Mo4SSe6Te (Cm, No. 8) / TASK / hole effective mass mh* harmonically averaged over directions: 0.961 m_e
Pt7Ge (Fm-3m), -2% uniaxial strain along [110] / DFT (PBEsol) / DOS within ~0.2 eV of EF: 1.051 states/eV per atom / ΔE vs. the undeformed cell: 3.884 meV atom⁻¹ / uniaxial stress (tension positive): -4.522 GPa
Co2Ni2Ru3 (R-3m, No. 166) / DFT (PBEsol) / V/N: 11.9 Å³/atom
WAs2 (C2/m), +1.2% biaxial strain in the (100) plane / r2SCAN meta-GGA / DOS within ~0.2 eV of EF: 0.349 states/eV per atom / ΔE vs. the undeformed cell: 4.089 meV atom⁻¹ / mean biaxial stress (tension positive): 3.348 GPa
LaYIr2Zn (Pmmn), at 1.5 GPa / BEEF-vdW / calculated Eg: 0.00 eV
Ga2Ir2Fe2TaZr (P-4m2, No. 115) / MACE-MPA-0 (machine-learned potential) / c44: 100.2 GPa / isotropic Poisson ratio (VRH): 0.350 / longitudinal sound speed in the polycrystalline material: 4.739 km s⁻¹ / aggregate shear-wave velocity VS: 2.275 km s⁻¹ / θD^el: 310.4 K
Ni2CuPtFe (Pm, No. 6), ordered, space group Pm, 47% unlike pairs / r2SCAN meta-GGA (remark: doubtful: it includes the strain energy of another functional's geometry) / E_form: 0.02 eV per atom
FeTi2 (I4/mmm, No. 139), under biaxial strain of +1.5% in the (110) plane, other dimensions fixed / PET-OMat-S (machine-learned potential) / ΔE vs. the undeformed cell: 5.878 meV atom⁻¹ / mean biaxial stress (tension positive): 4.310 GPa
monoclinic TaBiBa2O6, (010) in-plane biaxial strain of +1.5% / HSE06 hybrid DFT (remark: doubtful) / hole effective mass mh* harmonically averaged over directions: 0.404 m_e
YLi2NaP2 (P-3m1, No. 164) / HSE06 hybrid DFT / E_form: -1.04 eV per atom
Nb3B4 (Immm), +1% biaxial strain in the (100) plane / PET-OMat-S (machine-learned potential) / V/N: 10.8 Å³/atom; vs measured: unstrained Nb3B4 (Immm): volume = 10.97 Å³/atom (diffraction)
SnCrCuSe4 (Imma, No. 74) / DFT (PBEsol) / V/N: 21.5 Å³/atom
Ta3TiC4 (Pm-3m) / PET-MAD-S 1.6 (machine-learned potential) / V/N: 10.9 Å³/atom
2H-tungsten diselenide / mTASK / lowest photon energy hν with α ≥ 10 μm⁻¹: 1.870 eV / reflectance at 589 nm: 33.53 % / 589 nm refractive index: 3.666 / optical extinction coefficient at a wavelength of 589 nm: 0.539 / 193 nm refractive index: 2.413 / optical extinction coefficient at a wavelength of 193 nm: 2.330; vs measured: refractive index = 4.5
ordered AuCd0.5Zn0.5 (P4/mmm, No. 123), initial space group Cmmm / r2SCAN meta-GGA / V/N: 17.4 Å³/atom
PdSnTeSe3 (P21), +2% uniaxial strain along [010], other dimensions held / DFT (PBEsol) / DOS within ~0.4 eV of EF: 0.321 states/eV per atom / ΔE vs. the undeformed cell: 2.586 meV atom⁻¹ / uniaxial stress (tension positive): 1.583 GPa